Calculated properties

| formula | symmetry | system | measured | method | remark | result |
|---|---|---|---|---|---|---|
| ScInO3 | R-3 | - | - | G0W0@r²SCAN | - | p-type Fermi surface complexity factor Nv*K* from G0W0 9.2; mh* (G0W0, lightest direction) 2.30 m_e; G0W0 hole effective mass along the heaviest direction 2.37 m_e; assured Fermi surface complexity factor for holes from G0W0 7.3; assured valence-band density of states effective mass in the G0W0 approximation 7.30 m_e |
| SmZnSb2 (041) | C2221 | - | - | r²SCAN | perhaps lowered by a distortion | γ_surf 0.49 J/m2 |
| Ba4Bi3O10 | I4/mmm | - | - | r²SCAN | - | crystal density 7.49 g/cc; E_compound − E_competing phases 23 meV per atom; energy of cohesion 4.61 eV/atom; total DOS at the Fermi energy 0.15 per eV per atom |
| Y3VO6 | Ibca | - | - | r²SCAN with independent particles and HSE06's gap | - | V-number 37.3; polarization-dependent absorption edge shift 0.04 eV; independent-particle electronic dielectric constant 3.65; photovoltaic efficiency limit for an absorber thickness of 30 nm 0.2 %; abs. coeff. (589 nm) 0.00 per μm |
| Li2O | Fm-3m | - | density 2.013 g/cm³ (CaF2 type), cohesive energy 4.01 eV per atom (heats of formation) | r²SCAN | - | crystal density 2.06 g/cc; E_compound − E_competing phases -734 meV per atom; energy of cohesion 3.97 eV/atom |
| CuHg2InS4 | I-4 | - | - | HSE | - | calculated E_gap 0.73 eV |
| TiTa | P21/m | - | - | r²SCAN | - | avg. imaginary dielectric constant from band-to-band transitions (800–2500 nm) 57.2; average 700–1350 nm optical absorption per particle volume for a small spherical nanoparticle in water 4.33 μm² per μm³; average 400–700 nm optical absorption per particle volume for a small spherical nanoparticle in water 15.0 μm² per μm³ |
| Ba7SrTi8O24 | I4mm | - | - | HSE | - | high-frequency dielectric constant 4.91; frequency of the lowest-lying optic mode at the zone centre -110 cm-1; highest Γ-point phonon frequency including LO–TO splitting 813 cm-1 |
| Ba2CaGe2N2 | P21/m | - | - | r²SCAN | - | r2SCAN-calculated λ × mean-squared phonon energy 200 meV²; α²F-weighted log-average phonon energy from r2SCAN 17.6 meV |
| Y2O2(O2) | C2/m | - | - | Boltzmann equation in the hybrid HSE06 | - | relative weight of the Wigner coherence term in κ_lat at room temperature (BTE with the HSE06 hybrid functional) 1.16 %; highest-to-lowest directional ratio of lattice thermal conductivity κl at room temperature obtained by solving the BTE with HSE06 1.18; LTC in the most thermally resistive direction at room temperature from the phonon Boltzmann equation at the HSE06 level 15.11 W m⁻¹ K⁻¹; phonon ⟨Γ/ω⟩ at room temperature (HSE06, BTE) 1.23 %; κl,avg (HSE06, T = 300 K) 16.9 W m⁻¹ K⁻¹ |
| Sc5SiTe4 | I4/m | - | - | r²SCAN+rVV10 | the magnetic order is undecided | largest site-resolved magnetic moment 0.10 Bohr magnetons; volume magnetization μ0M 0.03 T; magnitude of the spin polarisation P at the Fermi energy 7 %; ferromagnetic stabilization energy relative to the lowest competing magnetic order 3 meV per magnetic atom |
| Ge5Te6 | R-3m | - | - | r²SCAN+rVV10 | - | Λ50 at room temperature (phonon BTE, r2SCAN) 10.1 nm; four-phonon contribution to the total scattering rate of heat-carrying phonons at room temperature (BTE, r2SCAN) 12.2 % |
| Zr4N | Cmce | - | - | r²SCAN | - | crystal density 6.44 g/cc; E_compound − E_competing phases -2 meV per atom; energy of cohesion 6.33 eV/atom; total DOS at the Fermi energy 0.56 per eV per atom |
| Ir5Pt4 | I4/mmm | - | - | r²SCAN | - | atomic volume 14.7 Å³ per atom |
| Ta2Te9 | P-1 | - | - | r²SCAN's bands fitted to HSE06's (with spin-orbit coupling) | - | HSE06+SOC band gap of the bands used 0.79 eV |
| ordered ZnTe0.25Se0.75 | I-42m | - | - | HSE | - | calculated min. direct gap 2.30 eV |
| Ca2PtAg | P21/m | - | - | phonons alone in r²SCAN, at 300 K | - | electronic mean free path ℓ at room temperature calculated with r²SCAN 20.9 nm |
| ordered SnSe0.5S0.5 | Pmc21 | - | - | r²SCAN+rVV10 | - | lattice thermal conductivity κa at room temperature from r2SCAN BTE calculations 3.13 W m⁻¹ K⁻¹; κ_lat,b (300 K, BTE, r2SCAN) 1.29 W m⁻¹ K⁻¹; c-axis phonon thermal conductivity κph at room temperature (Boltzmann transport equation, r²SCAN meta-GGA) 1.15 W m⁻¹ K⁻¹; Λ50 at room temperature (phonon BTE, r2SCAN) 14.5 nm; directionally averaged lattice thermal conductivity κl at room temperature for a monoisotopic composition (Peierls–Boltzmann equation, r2SCAN) 1.89 W m⁻¹ K⁻¹; four-phonon contribution to the total scattering rate of heat-carrying phonons at room temperature (BTE, r2SCAN) 12.0 % |
| beta-Cu3V2O8 | - | - | - | Boltzmann equation in r²SCAN+U | - | proportion of κ_lat due to intermode phonon tunnelling at room temperature (Boltzmann transport, r²SCAN+U) 8.60 %; r2SCAN+U BTE mode-averaged phonon linewidth normalized by frequency at room temperature 2.03 % |
| TlSb | P63mc | - | TlSb (Pm-3m): volume 28.76 Å³/atom (diffraction) | r²SCAN | - | atomic volume 37.5 Å³ per atom |
| Zn3TeS2 | Cc | - | - | r²SCANh | - | static dielectric constant 9.2 |
| Ca5Si7 | Cmcm | - | - | r²SCAN | - | middle principal plasma frequency normalised by the highest 0.52; solar absorptance of a flat surface 53 %; plasmonic FOM (−Re ε/Im ε) at 1064 nm 0.30; power reflection coefficient at 1064 nm 64 %; polarization contrast in reflectance at 1064 nm 11 points |
| NiIr3O6 | P2/m | - | - | r²SCAN | - | largest site-resolved magnetic moment 1.57 Bohr magnetons; volume magnetization μ0M 0.17 T; magnitude of the spin polarisation P at the Fermi energy 50 %; ferromagnetic stabilization energy relative to the lowest competing magnetic order 12 meV per magnetic atom |
| TaW2 | Fmmm | - | - | r²SCAN+rVV10, from the optical spectrum | - | ωp,intra 7.13 eV |
| Y2IrZn | P21/m | - | - | r²SCAN | - | net magnetic moment μ 0.00 μ_B/atom |
| TlHoTe2 | R-3m | - | density 7.48 g/cm³ (α-NaFeO2 type, X-ray density) | r²SCAN | - | crystal density 7.51 g/cc; E_compound − E_competing phases -56 meV per atom |
| SrZrGe2O7 | C2 | - | - | r²SCAN | - | crystal density 4.72 g/cc; E_compound − E_competing phases 12 meV per atom; energy of cohesion 5.86 eV/atom |
| Ag2GeTe2Se | Cmc21 | - | - | HSE | - | calculated min. direct gap 0.69 eV; calculated Eg^SOC 0.50 eV |
| BaCaSn | Pnma | - | - | r²SCAN's bands fitted to HSE06's (with spin-orbit coupling) | - | HSE06+SOC band gap of the bands used 0.58 eV |
| chalcopyrite TlCuS2 | I-42d | - | formation enthalpy -93.59 kJ/mol (298 K, EMF with Cu4RbCl3I2 solid electrolyte) | r²SCAN+rVV10 | - | ΔEf -0.32 eV/atom |
| B-phase VO2 | - | - | VO2 (P21/c): thermal conductivity 3.5 W/(m K) (polycrystal, 99% dense, 295 K, laser flash) | Boltzmann equation in r²SCAN | without scattering by electrons or spins | ratio of largest to smallest principal lattice thermal conductivity at room temperature from the phonon Boltzmann equation at the r²SCAN level 1.35; κ_lat along the lowest-conductivity axis (T = 300 K, r²SCAN) 7.29 W m⁻¹ K⁻¹; mean κ_lat at room temperature obtained by solving the phonon Boltzmann equation with r2SCAN force constants 8.26 W m⁻¹ K⁻¹ |
| Bi3SbS6 | P21/m | wavelength: 355, thickness: 2000, diameter: 50, bias: 3, gap: HSE06, bands: semilocal | - | AMSET (on r²SCAN's bands) | - | electron mobility (μe) in the PD 25.6 cm² V⁻¹ s⁻¹; mobility μp of holes in the photodiode material 7.4 cm² V⁻¹ s⁻¹ |